DFT results

With Boltzmann equation in r2SCAN, we obtain for Y₆IrO₁₂ (space group R3̄, #148) a share of the lattice thermal conductivity that is tunnelling between modes at 300 K by the Boltzmann equation in r2SCAN of 8.15 % and a mean width of the phonons, as a share of their frequency, in r2SCAN at 300 K of 2.1 %. Calculations on AgAlTe2 (space group I-42d) with Boltzmann equation in r2SCAN+rVV10 yield a share of the lattice thermal conductivity that is tunnelling between modes at 300 K by the Boltzmann equation in r2SCAN of 6.00 %, a ratio of the lattice thermal conductivity in r2SCAN with dispersion forces at 300 K in the best direction to that in the worst of 1.11, a lattice thermal conductivity in r2SCAN with dispersion forces at 300 K in the worst direction of 1.43 W/(m K), a mean width of the phonons, as a share of their frequency, in r2SCAN with dispersion forces at 300 K of 2.7 % and a mean lattice thermal conductivity at 300 K by the Boltzmann equation in r2SCAN of 1.53 W/(m K). Calculations on In₃AsS₃ (space group Cm, #8) with Boltzmann equation in r2SCAN+rVV10 yield a share of the lattice thermal conductivity that is tunnelling between modes at 300 K by the Boltzmann equation in r2SCAN of 3.09 %, a ratio of the best direction's lattice thermal conductivity to the worst's at 300 K by the Boltzmann equation in r2SCAN of 2.92, a lattice thermal conductivity in its worst direction at 300 K by the Boltzmann equation in r2SCAN of 1.27 W/(m K), a mean width of the phonons, as a share of their frequency, at 300 K by the Boltzmann equation in r2SCAN of 2.55 % and a mean lattice thermal conductivity in r2SCAN with dispersion forces at 300 K of 2.48 W/(m K). In experiments on GaS (P63/mmc), the thermal conductivity is 10 W/(m K) (single crystal, in the basal plane, 295 K, steady-state heat flow). With Boltzmann equation in r2SCAN+D4, we obtain for GaS (space group R3m) a share of the lattice thermal conductivity that is tunnelling between modes at 300 K by the Boltzmann equation in r2SCAN of 0.12 %, a mean lattice thermal conductivity in r2SCAN with dispersion forces at 300 K of 27.9 W/(m K), a mean width of the phonons, as a share of their frequency, at 300 K by the Boltzmann equation in r2SCAN of 0.47 %, a lattice thermal conductivity in its worst direction at 300 K by the Boltzmann equation in r2SCAN of 2.47 W/(m K) and a ratio of the best direction's lattice thermal conductivity to the worst's at 300 K by the Boltzmann equation in r2SCAN of 16.49. Calculations on Sc2InS4 (space group Fd-3m) with Boltzmann equation in r2SCAN yield a share of the lattice thermal conductivity that is tunnelling between modes at 300 K by the Boltzmann equation in r2SCAN of 8.28 % and a mean width of the phonons, as a share of their frequency, at 300 K by the Boltzmann equation in r2SCAN of 1.82 %. With Boltzmann equation in r2SCAN, we obtain for Y₂TeS₂ (space group Immm, #71) a share of the lattice thermal conductivity that is tunnelling between modes at 300 K by the Boltzmann equation in r2SCAN of 1.90 %, a ratio of the lattice thermal conductivity in r2SCAN at 300 K in the best direction to that in the worst of 1.71, a lattice thermal conductivity in r2SCAN at 300 K in the worst direction of 3.55 W/(m K), a mean width of the phonons, as a share of their frequency, in r2SCAN at 300 K of 4.9 % and a mean lattice thermal conductivity at 300 K by the Boltzmann equation in r2SCAN of 5.07 W/(m K). Calculations on SrAl₂O₄ (space group P2₁/m, #11) with Boltzmann equation in r2SCAN yield a share of the lattice thermal conductivity that is tunnelling between modes at 300 K by the Boltzmann equation in r2SCAN of 3.35 %, a ratio of the best direction's lattice thermal conductivity to the worst's at 300 K by the Boltzmann equation in r2SCAN of 2.08, a lattice thermal conductivity in r2SCAN at 300 K in the worst direction of 9.90 W/(m K), a mean width of the phonons, as a share of their frequency, at 300 K by the Boltzmann equation in r2SCAN of 1.15 % and a mean lattice thermal conductivity at 300 K by the Boltzmann equation in r2SCAN of 14.88 W/(m K). With Boltzmann equation in r2SCAN, we obtain for CuTaO₃ (space group C2/m, #12) a share of the lattice thermal conductivity that is tunnelling between modes at 300 K by the Boltzmann equation in r2SCAN of 10.11 %, a ratio of the best direction's lattice thermal conductivity to the worst's at 300 K by the Boltzmann equation in r2SCAN of 2.73, a lattice thermal conductivity in its worst direction at 300 K by the Boltzmann equation in r2SCAN of 1.80 W/(m K), a mean width of the phonons, as a share of their frequency, at 300 K by the Boltzmann equation in r2SCAN of 3.22 % and a mean lattice thermal conductivity in r2SCAN at 300 K of 3.08 W/(m K). With Boltzmann equation in r2SCAN, we obtain for Ga2Si2O7 (space group P21/c) a share of the lattice thermal conductivity that is tunnelling between modes at 300 K by the Boltzmann equation in r2SCAN of 4.00 %, a ratio of the best direction's lattice thermal conductivity to the worst's at 300 K by the Boltzmann equation in r2SCAN of 1.33, a lattice thermal conductivity in its worst direction at 300 K by the Boltzmann equation in r2SCAN of 8.67 W/(m K), a mean width of the phonons, as a share of their frequency, at 300 K by the Boltzmann equation in r2SCAN of 1.50 % and a mean lattice thermal conductivity in r2SCAN at 300 K of 10.2 W/(m K). With Boltzmann equation in r2SCAN, we obtain for Ti₆Ga₂O (space group Fm3̄m, #225) a share of the lattice thermal conductivity that is tunnelling between modes at 300 K by the Boltzmann equation in r2SCAN of 2.84 %, a ratio of the best direction's lattice thermal conductivity to the worst's at 300 K by the Boltzmann equation in r2SCAN of 1.00, a lattice thermal conductivity in its worst direction at 300 K by the Boltzmann equation in r2SCAN of 12.89 W/(m K), a mean width of the phonons, as a share of their frequency, in r2SCAN at 300 K of 0.8 % and a mean lattice thermal conductivity in r2SCAN at 300 K of 12.89 W/(m K). With Boltzmann equation in r2SCAN, we obtain for ordered Sc₂Se₀.₅S₂.₅ (space group C2/m, #12) a share of the lattice thermal conductivity that is tunnelling between modes at 300 K by the Boltzmann equation in r2SCAN of 3.89 %, a ratio of the lattice thermal conductivity in r2SCAN at 300 K in the best direction to that in the worst of 3.07, a lattice thermal conductivity in r2SCAN at 300 K in the worst direction of 2.70 W/(m K), a mean width of the phonons, as a share of their frequency, in r2SCAN at 300 K of 1.4 % and a mean lattice thermal conductivity at 300 K by the Boltzmann equation in r2SCAN of 5.23 W/(m K). Calculations on Y3ScS6 (space group Pnnm) with Boltzmann equation in r2SCAN yield a share of the lattice thermal conductivity that is tunnelling between modes at 300 K by the Boltzmann equation in r2SCAN of 17.80 %, a ratio of the best direction's lattice thermal conductivity to the worst's at 300 K by the Boltzmann equation in r2SCAN of 2.87, a lattice thermal conductivity in r2SCAN at 300 K in the worst direction of 1.31 W/(m K), a mean width of the phonons, as a share of their frequency, at 300 K by the Boltzmann equation in r2SCAN of 1.99 % and a mean lattice thermal conductivity at 300 K by the Boltzmann equation in r2SCAN of 2.21 W/(m K). Calculations on Y₃ScO₆ (space group Ia3̄, #206) with Boltzmann equation in r2SCAN yield a share of the lattice thermal conductivity that is tunnelling between modes at 300 K by the Boltzmann equation in r2SCAN of 8.41 %, a ratio of the best direction's lattice thermal conductivity to the worst's at 300 K by the Boltzmann equation in r2SCAN of 1.00, a lattice thermal conductivity in its worst direction at 300 K by the Boltzmann equation in r2SCAN of 8.89 W/(m K), a mean width of the phonons, as a share of their frequency, at 300 K by the Boltzmann equation in r2SCAN of 1.72 % and a mean lattice thermal conductivity in r2SCAN at 300 K of 8.89 W/(m K). Calculations on SrTiGeO₅ (space group P2₁/c, #14) with Boltzmann equation in r2SCAN yield a share of the lattice thermal conductivity that is tunnelling between modes at 300 K by the Boltzmann equation in r2SCAN of 17.24 %, a ratio of the best direction's lattice thermal conductivity to the worst's at 300 K by the Boltzmann equation in r2SCAN of 1.56, a lattice thermal conductivity in r2SCAN at 300 K in the worst direction of 3.21 W/(m K), a mean width of the phonons, as a share of their frequency, at 300 K by the Boltzmann equation in r2SCAN of 2.58 % and a mean lattice thermal conductivity at 300 K by the Boltzmann equation in r2SCAN of 3.99 W/(m K). Calculations on CdBe₂Se₃ (space group Cc, #9) with Boltzmann equation in r2SCAN yield a share of the lattice thermal conductivity that is tunnelling between modes at 300 K by the Boltzmann equation in r2SCAN of 1.52 %, a ratio of the best direction's lattice thermal conductivity to the worst's at 300 K by the Boltzmann equation in r2SCAN of 1.10, a lattice thermal conductivity in its worst direction at 300 K by the Boltzmann equation in r2SCAN of 7.91 W/(m K), a mean width of the phonons, as a share of their frequency, at 300 K by the Boltzmann equation in r2SCAN of 0.86 % and a mean lattice thermal conductivity at 300 K by the Boltzmann equation in r2SCAN of 8.26 W/(m K). Calculations on K3SbSe3 (space group P213) with Boltzmann equation in r2SCAN+rVV10 yield a share of the lattice thermal conductivity that is tunnelling between modes at 300 K by the Boltzmann equation in r2SCAN of 30.39 %, a ratio of the best direction's lattice thermal conductivity to the worst's at 300 K by the Boltzmann equation in r2SCAN of 1.00, a lattice thermal conductivity in its worst direction at 300 K by the Boltzmann equation in r2SCAN of 0.42 W/(m K), a mean width of the phonons, as a share of their frequency, at 300 K by the Boltzmann equation in r2SCAN of 4.48 % and a mean lattice thermal conductivity at 300 K by the Boltzmann equation in r2SCAN of 0.42 W/(m K). Calculations on SrLa₂O₄ (space group Fd3̄m, #227) with Boltzmann equation in r2SCAN yield a share of the lattice thermal conductivity that is tunnelling between modes at 300 K by the Boltzmann equation in r2SCAN of 4.29 %, a ratio of the best direction's lattice thermal conductivity to the worst's at 300 K by the Boltzmann equation in r2SCAN of 1.00, a lattice thermal conductivity in its worst direction at 300 K by the Boltzmann equation in r2SCAN of 7.95 W/(m K), a mean width of the phonons, as a share of their frequency, at 300 K by the Boltzmann equation in r2SCAN of 2.62 % and a mean lattice thermal conductivity at 300 K by the Boltzmann equation in r2SCAN of 7.95 W/(m K). With Boltzmann equation in r2SCAN+rVV10, we obtain for PbSiO3 (space group R-3) a share of the lattice thermal conductivity that is tunnelling between modes at 300 K by the Boltzmann equation in r2SCAN of 2.33 %, a mean width of the phonons, as a share of their frequency, at 300 K by the Boltzmann equation in r2SCAN of 1.10 % and a mean lattice thermal conductivity at 300 K by the Boltzmann equation in r2SCAN of 14.62 W/(m K). Calculations on Mg3MoN4 (space group Pmn21) with Boltzmann equation in r2SCAN+rVV10 yield a share of the lattice thermal conductivity that is tunnelling between modes at 300 K by the Boltzmann equation in r2SCAN of 0.69 %, a ratio of the best direction's lattice thermal conductivity to the worst's at 300 K by the Boltzmann equation in r2SCAN of 1.30, a lattice thermal conductivity in its worst direction at 300 K by the Boltzmann equation in r2SCAN of 33.54 W/(m K), a mean width of the phonons, as a share of their frequency, at 300 K by the Boltzmann equation in r2SCAN of 0.62 % and a mean lattice thermal conductivity in r2SCAN with dispersion forces at 300 K of 39.6 W/(m K). With Boltzmann equation in r2SCAN, we obtain for orthorhombic HoFeO₃ a share of the lattice thermal conductivity that is tunnelling between modes at 300 K by the Boltzmann equation in r2SCAN of 10.51 % and a mean width of the phonons, as a share of their frequency, at 300 K by the Boltzmann equation in r2SCAN of 2.81 %. With Boltzmann equation in r2SCAN, we obtain for Sc₄C₃ (space group I4̄3d, #220) a share of the lattice thermal conductivity that is tunnelling between modes at 300 K by the Boltzmann equation in r2SCAN of 7.00 %, a ratio of the best direction's lattice thermal conductivity to the worst's at 300 K by the Boltzmann equation in r2SCAN of 1.00, a lattice thermal conductivity in its worst direction at 300 K by the Boltzmann equation in r2SCAN of 10.55 W/(m K), a mean width of the phonons, as a share of their frequency, in r2SCAN at 300 K of 1.0 % and a mean lattice thermal conductivity in r2SCAN at 300 K of 10.55 W/(m K). Calculations on Rb₂SnAs₂ (space group Ibam, #72) with Boltzmann equation in r2SCAN+rVV10 yield a share of the lattice thermal conductivity that is tunnelling between modes at 300 K by the Boltzmann equation in r2SCAN of 12.37 %, a ratio of the lattice thermal conductivity in r2SCAN with dispersion forces at 300 K in the best direction to that in the worst of 2.34, a lattice thermal conductivity in r2SCAN with dispersion forces at 300 K in the worst direction of 0.58 W/(m K), a mean width of the phonons, as a share of their frequency, in r2SCAN with dispersion forces at 300 K of 3.8 % and a mean lattice thermal conductivity at 300 K by the Boltzmann equation in r2SCAN of 0.87 W/(m K). Calculations on rock-salt SrSe (space group Fm3̄m, #225) with Boltzmann equation in r2SCAN+rVV10 yield a share of the lattice thermal conductivity that is tunnelling between modes at 300 K by the Boltzmann equation in r2SCAN of 0.48 %, a ratio of the best direction's lattice thermal conductivity to the worst's at 300 K by the Boltzmann equation in r2SCAN of 1.00, a lattice thermal conductivity in its worst direction at 300 K by the Boltzmann equation in r2SCAN of 17.67 W/(m K), a mean width of the phonons, as a share of their frequency, at 300 K by the Boltzmann equation in r2SCAN of 0.66 % and a mean lattice thermal conductivity at 300 K by the Boltzmann equation in r2SCAN of 17.67 W/(m K). Calculations on Li₂MgGeO₄ (space group Pmn2₁, #31) with Boltzmann equation in r2SCAN yield a share of the lattice thermal conductivity that is tunnelling between modes at 300 K by the Boltzmann equation in r2SCAN of 1.74 %, a ratio of the best direction's lattice thermal conductivity to the worst's at 300 K by the Boltzmann equation in r2SCAN of 2.12, a lattice thermal conductivity in its worst direction at 300 K by the Boltzmann equation in r2SCAN of 11.63 W/(m K), a mean width of the phonons, as a share of their frequency, at 300 K by the Boltzmann equation in r2SCAN of 0.84 % and a mean lattice thermal conductivity at 300 K by the Boltzmann equation in r2SCAN of 18.73 W/(m K). Calculations on In₂AlN₃ (space group Cmc2₁, #36) with Boltzmann equation in r2SCAN yield a share of the lattice thermal conductivity that is tunnelling between modes at 300 K by the Boltzmann equation in r2SCAN of 0.16 %, a ratio of the best direction's lattice thermal conductivity to the worst's at 300 K by the Boltzmann equation in r2SCAN of 1.17, a lattice thermal conductivity in its worst direction at 300 K by the Boltzmann equation in r2SCAN of 44.94 W/(m K), a mean width of the phonons, as a share of their frequency, at 300 K by the Boltzmann equation in r2SCAN of 0.37 % and a mean lattice thermal conductivity in r2SCAN at 300 K of 49.53 W/(m K). In experiments on ZnSnP0.5As1.5 (alloy, I-42d), the thermal conductivity is 2.8 W/(m K) (300 K, flash thermal diffusivity). With Boltzmann equation in r2SCAN+rVV10, we obtain for Zn₂Sn₂As₃P (space group C2, #5) a share of the lattice thermal conductivity that is tunnelling between modes at 300 K by the Boltzmann equation in r2SCAN of 0.54 %, a ratio of the best direction's lattice thermal conductivity to the worst's at 300 K by the Boltzmann equation in r2SCAN of 1.11, a lattice thermal conductivity in its worst direction at 300 K by the Boltzmann equation in r2SCAN of 17.53 W/(m K), a mean width of the phonons, as a share of their frequency, at 300 K by the Boltzmann equation in r2SCAN of 1.05 % and a mean lattice thermal conductivity in r2SCAN with dispersion forces at 300 K of 18.6 W/(m K). Experimentally, ZnGa2O4 (Fd-3m) has a thermal conductivity of 22.9 W/(m K) (single crystal, 295 K, 2-omega method). Calculations on spinel ZnGa₂O₄ (space group Fd3̄m, #227) with Boltzmann equation in r2SCAN yield a share of the lattice thermal conductivity that is tunnelling between modes at 300 K by the Boltzmann equation in r2SCAN of 3.30 %, a ratio of the best direction's lattice thermal conductivity to the worst's at 300 K by the Boltzmann equation in r2SCAN of 1.00, a lattice thermal conductivity in its worst direction at 300 K by the Boltzmann equation in r2SCAN of 23.68 W/(m K), a mean width of the phonons, as a share of their frequency, in r2SCAN at 300 K of 1.5 % and a mean lattice thermal conductivity in r2SCAN at 300 K of 23.68 W/(m K). Calculations on K₂Sb₄O₁₁ (space group C2/m, #12) with Boltzmann equation in r2SCAN yield a share of the lattice thermal conductivity that is tunnelling between modes at 300 K by the Boltzmann equation in r2SCAN of 41.96 %, a ratio of the lattice thermal conductivity in r2SCAN at 300 K in the best direction to that in the worst of 1.48, a lattice thermal conductivity in r2SCAN at 300 K in the worst direction of 0.74 W/(m K), a mean width of the phonons, as a share of their frequency, in r2SCAN at 300 K of 6.6 % and a mean lattice thermal conductivity at 300 K by the Boltzmann equation in r2SCAN of 0.96 W/(m K). With Boltzmann equation in r2SCAN, we obtain for α-SrSiO₃ (space group C2/c, #15) a share of the lattice thermal conductivity that is tunnelling between modes at 300 K by the Boltzmann equation in r2SCAN of 11.39 %, a ratio of the best direction's lattice thermal conductivity to the worst's at 300 K by the Boltzmann equation in r2SCAN of 1.41, a lattice thermal conductivity in r2SCAN at 300 K in the worst direction of 2.63 W/(m K), a mean width of the phonons, as a share of their frequency, at 300 K by the Boltzmann equation in r2SCAN of 2.23 % and a mean lattice thermal conductivity at 300 K by the Boltzmann equation in r2SCAN of 3.00 W/(m K). Calculations on Cu₂ZnSiTe₂Se₂ (space group C2, #5) with Boltzmann equation in r2SCAN yield a share of the lattice thermal conductivity that is tunnelling between modes at 300 K by the Boltzmann equation in r2SCAN of 1.44 %, a ratio of the best direction's lattice thermal conductivity to the worst's at 300 K by the Boltzmann equation in r2SCAN of 1.17, a lattice thermal conductivity in its worst direction at 300 K by the Boltzmann equation in r2SCAN of 5.21 W/(m K), a mean width of the phonons, as a share of their frequency, at 300 K by the Boltzmann equation in r2SCAN of 1.67 % and a mean lattice thermal conductivity in r2SCAN at 300 K of 5.75 W/(m K). Calculations on SrTi(PO4)2 (space group C2/c) with Boltzmann equation in r2SCAN yield a share of the lattice thermal conductivity that is tunnelling between modes at 300 K by the Boltzmann equation in r2SCAN of 16.09 %, a ratio of the best direction's lattice thermal conductivity to the worst's at 300 K by the Boltzmann equation in r2SCAN of 1.85, a lattice thermal conductivity in its worst direction at 300 K by the Boltzmann equation in r2SCAN of 1.85 W/(m K), a mean width of the phonons, as a share of their frequency, at 300 K by the Boltzmann equation in r2SCAN of 2.49 %, a mean lattice thermal conductivity at 300 K by the Boltzmann equation in r2SCAN of 2.61 W/(m K) and a mean lattice thermal conductivity in r2SCAN at 300 K in grains of 20 nm of 1.68 W/(m K). With Boltzmann equation in r2SCAN, we obtain for TlAs (space group F4̄3m, #216) a share of the lattice thermal conductivity that is tunnelling between modes at 300 K by the Boltzmann equation in r2SCAN of 1.00 % and a mean width of the phonons, as a share of their frequency, at 300 K by the Boltzmann equation in r2SCAN of 0.80 %.